With MACE-MPA-0 (machine-learned potential), we obtain for TiCu in R-3m, No. 166 (remark: without LO-TO splitting) a maximum zone-center phonon frequency (no LO-TO splitting) of 241 cm^-1.
With PBEsol, we obtain for MgCdHgS3 in P3m1, No. 156 (remark: without LO-TO splitting) a maximum zone-center phonon frequency (no LO-TO splitting) of 345 cm^-1.
Calculations on CuAlTe2 in P3m1 (-3% biaxial strain in the (0001) plane) with PET-OMAD-S (machine-learned potential) (remark: without LO-TO splitting) yield a maximum zone-center phonon frequency (no LO-TO splitting) of 381 cm^-1.
With SevenNet-0+D3(BJ) (machine-learned potential), we obtain for Cu2BiSbO4 in P21/m, No. 11 (remark: without LO-TO splitting) a maximum zone-center phonon frequency (no LO-TO splitting) of 553 cm^-1.
Calculations on In4GaAs2Sb3 in I-4m2, No. 119 with SevenNet-0 (machine-learned potential) (remark: without LO-TO splitting) yield a maximum zone-center phonon frequency (no LO-TO splitting) of 208 cm^-1.
Calculations on CdI2-type hafnium(IV) sulfide (-2% uniaxial strain parallel to [1-100]) with PBE+D3(BJ) (remark: without LO-TO splitting) yield a maximum zone-center phonon frequency (no LO-TO splitting) of 335 cm^-1. Experiment gives unstrained HfS2 (1T, P-3m1) a highest zone-centre phonon of 337.4 cm⁻¹ (single crystal, 300 K, Raman scattering).
With PBE+D3(BJ), we obtain for Mo4SSe4Te3 in P3m1 (+1% biaxial strain in the (0001) plane) (remark: without LO-TO splitting) a maximum zone-center phonon frequency (no LO-TO splitting) of 399 cm^-1.
Calculations on CdHgS2 in P-4m2 (+2% uniaxial strain along [110], other dimensions held) with MACE-MPA-0 (machine-learned potential) (remark: without LO-TO splitting) yield a maximum zone-center phonon frequency (no LO-TO splitting) of 247 cm^-1.
With PBEsol, we obtain for ScInO3 in R3c, No. 161 (at 12 GPa) (remark: without LO-TO splitting) a maximum zone-center phonon frequency (no LO-TO splitting) of 679 cm^-1.
With PBEsol, we obtain for cubic perovskite PbSnO3 in Pm-3m (on the lattice of CaSnO3) (remark: without LO-TO splitting) a maximum zone-center phonon frequency (no LO-TO splitting) of 735 cm^-1.
Calculations on auricupride (AuCu3) (lattice parameters set to PdCu3 values) with PET-OMAD-S (machine-learned potential) (remark: without LO-TO splitting) yield a maximum zone-center phonon frequency (no LO-TO splitting) of 246 cm^-1.
With PBE+SOC, we obtain for B1 lithium chloride (remark: without LO-TO splitting) a maximum zone-center phonon frequency (no LO-TO splitting) of 216 cm^-1. When LiCl (Fm-3m) is measured, the highest zone-centre phonon is 201 cm⁻¹ (film, far-infrared transmission).
With PBE, we obtain for ditantalum pentoxide in Cmmm, No. 65 (remark: without LO-TO splitting) a maximum zone-center phonon frequency (no LO-TO splitting) of 833 cm^-1.
With PET-OMat-S (machine-learned potential), we obtain for IrCoSi2 in P4/mmm, No. 123 (remark: doubtful: it relaxed to a cell whose proportions differ from the given one's by over 8%; without LO-TO splitting) a maximum zone-center phonon frequency (no LO-TO splitting) of 412 cm^-1.
With PET-OMat-S (machine-learned potential), we obtain for TiMoAlC in P-3m1, No. 164 (+3% biaxial strain parallel to (0001), zero out-of-plane strain) (remark: without LO-TO splitting) a maximum zone-center phonon frequency (no LO-TO splitting) of 605 cm^-1.
With r2SCAN, we obtain for Cu2InGaO4 in C2/m (at 7.5 GPa) (remark: without LO-TO splitting) a maximum zone-center phonon frequency (no LO-TO splitting) of 737 cm^-1.
With PET-OMat-S (machine-learned potential), we obtain for ZrSi5N8 in R-3m, No. 166 (remark: without LO-TO splitting) a maximum zone-center phonon frequency (no LO-TO splitting) of 908 cm^-1.
Calculations on PtCo2Pd5 in Pm with MACE-MPA-0 (machine-learned potential) (remark: without LO-TO splitting) yield a maximum zone-center phonon frequency (no LO-TO splitting) of 224 cm^-1.
With PET-MAD-S 1.6 (machine-learned potential), we obtain for a freestanding sheet of Ge2CO2 (remark: without LO-TO splitting) a maximum zone-center phonon frequency (no LO-TO splitting) of 840 cm^-1.
With rVV10, we obtain for Cd2SSe in Pmn21, No. 31 (lattice parameters set to Sn2SSe values) (remark: without LO-TO splitting) a maximum zone-center phonon frequency (no LO-TO splitting) of 242 cm^-1.
With PET-OMat-S (machine-learned potential), we obtain for NaFeP2S7 in C2 (remark: without LO-TO splitting) a maximum zone-center phonon frequency (no LO-TO splitting) of 563 cm^-1.
Calculations on BeNi in Pm-3m (-0.8% biaxial strain in the (001) plane) with PBEsol (remark: without LO-TO splitting) yield a maximum zone-center phonon frequency (no LO-TO splitting) of 507 cm^-1.
With PBEsol, we obtain for BaSrF4 in P4/nmm, No. 129 (remark: without LO-TO splitting) a maximum zone-center phonon frequency (no LO-TO splitting) of 352 cm^-1.
Calculations on a freestanding sheet of bismuth tellurium chloride (uniaxial ε = +0.8% along the shortest lattice translation) with SevenNet-0 (machine-learned potential) (remark: without LO-TO splitting) yield a maximum zone-center phonon frequency (no LO-TO splitting) of 172 cm^-1.
Calculations on ThNi2 in P6/mmm, No. 191 with PBEsol (remark: without LO-TO splitting) yield a maximum zone-center phonon frequency (no LO-TO splitting) of 243 cm^-1.
Calculations on wurtzite aluminum monophosphide with BLYP (remark: without LO-TO splitting) yield a maximum zone-center phonon frequency (no LO-TO splitting) of 412 cm^-1.
With GFN1-xTB (tight binding), we obtain for CoNiSi4 in P4/mmm, No. 123 (+2% biaxial strain parallel to (001), zero out-of-plane strain) (remark: without LO-TO splitting) a maximum zone-center phonon frequency (no LO-TO splitting) of 321 cm^-1.
With PBE+rVV10L, we obtain for zincblende SiGe in F-43m, No. 216 (biaxially strained by -1.2% in the (110) plane) (remark: without LO-TO splitting) a maximum zone-center phonon frequency (no LO-TO splitting) of 412 cm^-1. In experiments on Si0.5Ge0.5 (diamond-type random alloy, Fd-3m), the highest zone-centre phonon is 490 cm⁻¹ (film, 300 K, Raman scattering).
With PBE+D3(BJ), we obtain for zinc thioindate in P63mc, No. 186 (-2% uniaxial strain parallel to [1-100]) (remark: without LO-TO splitting) a maximum zone-center phonon frequency (no LO-TO splitting) of 371 cm^-1.
With MACE-MPA-0 (machine-learned potential), we obtain for Ga3AlAs4 in I-42m, No. 121 (+1% uniaxial strain parallel to [100]) (remark: without LO-TO splitting) a maximum zone-center phonon frequency (no LO-TO splitting) of 328 cm^-1.
Calculations on gray tin (elemental tin) with PET-OMAD-S (machine-learned potential) (remark: without LO-TO splitting) yield a maximum zone-center phonon frequency (no LO-TO splitting) of 183 cm^-1. In the lab, Sn (alpha-Sn, diamond structure, Fd-3m) shows a highest zone-centre phonon of 197 cm⁻¹ (film, Raman spectroscopy).
Calculations on MoSSe in P-3m1, No. 164 with LDA (remark: without LO-TO splitting) yield a maximum zone-center phonon frequency (no LO-TO splitting) of 446 cm^-1. Experimentally, MoSSe (Janus 2H-type monolayer, P3m1) has a highest zone-centre phonon of 441 cm⁻¹ (monolayer, 298 K, Raman).